First-principles data

B3 aluminum arsenide by GW (G₀W₀@PBE) -> calculated band gap 2.0 eV [experimental value: band gap = 2.15 eV (zincblende, 300 K, indirect)]
PbSnZr2O6 (P4/mmm) by DFT-PBEsol -> calculated band gap 2.0 eV
Li4YTaO6 (C2) by GW (G₀W₀@PBE) -> calculated band gap 5.9 eV
cubic SrSnO3 (Pm-3m) by HSE06@PBE -> calculated band gap 2.7 eV [experimental value: SrSnO3 (Pnma): band gap = 3.9 eV (powder, 295 K, UV-Vis-NIR reflectance)]
PbCdS2 (I4/mcm), on the lattice of PbHgS2 by DFT-r2SCAN -> calculated band gap 0.5 eV
GaAl2N3 (P3m1), +1% biaxial strain parallel to (0001) by PBE0@PBE -> calculated band gap 4.9 eV [experimental value: GaAl2N3 (alloy, P63mc): band gap = 4.87 eV (film, optical transmittance and reflectance)]
CdPTe3 (C2/m), +2.4% biaxial strain parallel to (001) by DFT (LDA) -> calculated band gap 0.2 eV
AgNCO (R3m), in the NaNCO lattice by HSE06@PBE -> calculated band gap 3.2 eV